formula; symmetry; case; functional; result; lab value
trigonal HfZrS₂Te₂; P3m1; -; rVV10; bulk modulus 32 GPa; -
monoclinic SnGeSTe; Pm; -1% (100) biaxial strain; rev-vdW-DF2; cell volume per atom 28.8 Å³ per atom; -
orthorhombic TaW₂Ti; Imm2; -; DFT (PBEsol); formation energy -0.07 eV per atom; -
tetragonal Ti₂RhNi; P4/mmm; -; PET-OMat-S (machine-learned potential); formation energy -0.55 eV per atom; -
trigonal CsIrTe₂; P-3m1; -; r2SCAN+D3(BJ)-ATM; "lowest zone-centre optic mode frequency (negative when imaginary) 51.94 1/cm; average ε∞ 10.55; isotropically averaged refractive index n(λ → ∞) 3.249"; -
TaNbCu3Al3; P4mm; +3% biaxial strain in the (001) plane, other dimensions held; HSEsol; calculated bandgap 0.00 eV; -
ilmenite-type cadmium metagermanate; -; -; DFT (r2SCAN); "density 6.834 g/cm^3; mean nearest-neighbour (NN) spacing 1.948 angstrom; lattice constant a 5.111 angstrom; c lattice constant 15.02 angstrom; mean distance d_avg of the 3 nearest atoms from the Cd site 2.195 angstrom"; "a = 5.099, c = 14.932 Å (structure refinement); CdGeO3 (diopside type, C2/c): density = 5.7 g/cm³ (direct density measurement)"
orthorhombic AlB₄N₅; Imm2; +2% (001) biaxial strain; PET-OMat-S+D3(BJ) (machine-learned potential); "Tr(κL)/3 at room temperature 134.3 W/(m·K); average κL at room temperature (isotopically pure) 149.3 W/(m·K)"; -
KGaGe; P63/mmc; -; BEEF-vdW; "elastic constant C12 19.89 GPa; elastic constant C13 4.93 GPa; elastic constant C33 34.54 GPa; elastic constant C44 10.54 GPa; Poisson's ratio (Hill) 0.207; isotropic aggregate VP 3.829 km s⁻¹"; -
orthorhombic GeSi₂; Imma; +0.5% uniaxial strain parallel to [010]; PET-OMat-S (machine-learned potential); "Tr(κL)/3 at room temperature 48.42 W/(m·K); average κL at room temperature (isotopically pure) 54.24 W/(m·K)"; -
Ti3Pt; Pm-3n; -; DFT (r2SCAN); "lattice constant a 5.022 angstrom; density 8.880 g/cm^3; mean nearest-neighbour (NN) spacing 2.585 angstrom; shortest center-to-vertex distance in the Ti coordination polyhedron 2.511 angstrom; maximum distance from Ti to its first-shell neighbors 3.075 angstrom"; a = 5.032 Å (A15)
orthorhombic BaAsF; Cmcm; -1% (001) biaxial strain; HSEsol+SOC; calculated bandgap 0.00 eV; -
monoclinic Sn₃PbCl₈; Cm; -; DFT (PBEsol); bulk modulus 19 GPa; -
trigonal BaMg₂P₂O₈; P-3; -; WC; formation energy -2.79 eV per atom; -
trigonal Sn₃NbS₂Se₃; P3m1; -; hybrid DFT (HSE06); average DOS within approximately ±0.2 eV of the Fermi level 0.189 states/eV per atom; -
tetragonal Na₂ZnSiSe₄; I-42m; -; PBEsol+D4; cell volume per atom 21.3 Å³ per atom; -